- Ti3Co2NiGeSi2 (Pm): DFT (PBEsol) volume per atom 12.8 Å^3/atom
- NiCu5 intermetallic (C2/m), (100) face, 18.4 Å film: RPBE electronic DOS in a window of about ±0.2 eV centered on the Fermi energy 0.466 states/eV per atom
- HfSeTe (P3m1), freestanding sheet, 3 layers: PBE+D3(BJ) (remark: doubtful) E_vac − E_F 4.85 eV
- FeMo2 (P-3m1), (11-20) surface, 10.9 Å film: DFT (PBEsol) net magnetization 0.80 Bohr magnetons per atom
- Ni2GeSi (Pmc2_1), (010) face, 11.5 Å film: DFT (PBE) E_vac − E_F 4.37 eV
- ZrTi2SnTe8 (P2/m), neutral Ti-on-Te antisite (next to 2 Ti and 1 Zr), 24-atom cell: DFT-LDA electronic DOS in a window of about ±0.4 eV centered on the Fermi energy 0.626 states/eV per atom
- BaSrBiCl (P4/mmm): r2SCAN meta-GGA calculated occupied-unoccupied gap 0.015 eV
- TaIrSi2 (Pmn21), (100) surface, 6.2 Å film: DFT-LDA (remark: doubtful: it includes the strain energy of another functional's geometry) surface energy per unit area 1.70 J/m²
- silver gold fluoride AgAuF4 (I4/mcm): r2SCAN meta-GGA a-axis lattice constant 5.702 Å, c-axis lattice parameter 10.77 Å; vs experiment: a = 5.791, c = 10.817 Å (diffraction)
- yttrium scandium indium nitride YSc2InN4 (I-4m2), (100) face, 11.6 Å film: DFT (PBE) calculated minimum direct energy gap 1.015 eV
- hafnium titanium silicide HfTiSi4 (P-1), niobium at the hafnium position (Nb_Hf), 1 in 6: DFT (PBE) electronic DOS in a window of about ±0.4 eV centered on the Fermi energy 0.307 states/eV per atom
- Sn2GeSeTe2 (P3m1), neutral Se interstitial, 24-atom cell: DFT-LDA calculated occupied-unoccupied gap 0.095 eV
- Bi2TeSe (R-3m): DFT (PBEsol) (remark: doubtful) mean Fermi speed 9.713 10⁵ m/s
- copper titanium sulfide Cu4TiS4 (I-42m), (001) face, 20.9 Å film: DFT (PBEsol) ionization energy 5.63 eV
- HfNb2VC4 (R3m), (11-20) surface, 7.9 Å film: PET-MAD-S 1.6 (machine-learned potential) surface energy per unit area 3.49 J/m²
- indium gallium aluminum phosphide InGa2Al3P6 (Cm): DFT (PBEsol) avg. distance from P to its 4 NNs 2.394 Å
- rhombohedral Bi (R-3m), (0001) face, 11.5 Å film: DFT-LDA E_vac − E_F 4.50 eV; vs experiment: Bi (R-3m): work function = 4.17 eV (contact potential)
- BaSrZrTiO6 (F-43m), neutral O vacancy, 30-atom cell: DFT (PBEsol) average outward displacement of the defect's nearest neighbors 0.100 Å, maximum change in position of a host atom 0.112 Å
- Cd2SSe (P3m1), gallium at the cadmium position (Ga_Cd) (next to 4 S), 25% Ga: DFT (PBE) calculated occupied-unoccupied gap 0.000 eV
- SiGe (Pmna): DFT (PBE) a-axis lattice constant 3.970 Å, b lattice parameter 7.948 Å, c-axis lattice parameter 5.597 Å, ρ 3.787 g/cc, mean nearest-neighbor separation 2.404 Å, d_min (non-H atoms only) 2.376 Å
- titanium oxide Ti2O, (10-10) thin film, about 10 Å thick, with Ag for the outermost Ti: PBEsol+U electronic DOS in a window of about ±0.2 eV centered on the Fermi energy 0.684 states/eV per atom
- Au (Fm-3m), (110) surface, 13.0 Å film: DFT (PBEsol) electronic DOS in a window of about ±0.2 eV centered on the Fermi energy 0.277 states/eV per atom
- TiSiC2 (R3m), boron at the carbon position (B_C) (next to 1 Si and 3 Ti), 1 in 14: MS2 (remark: doubtful: it includes the strain energy of another functional's geometry) energy of substitution 2.41 eV
- Cs2GeCS (P-6m2): DFT (PBEsol) E_form 0.31 eV atom⁻¹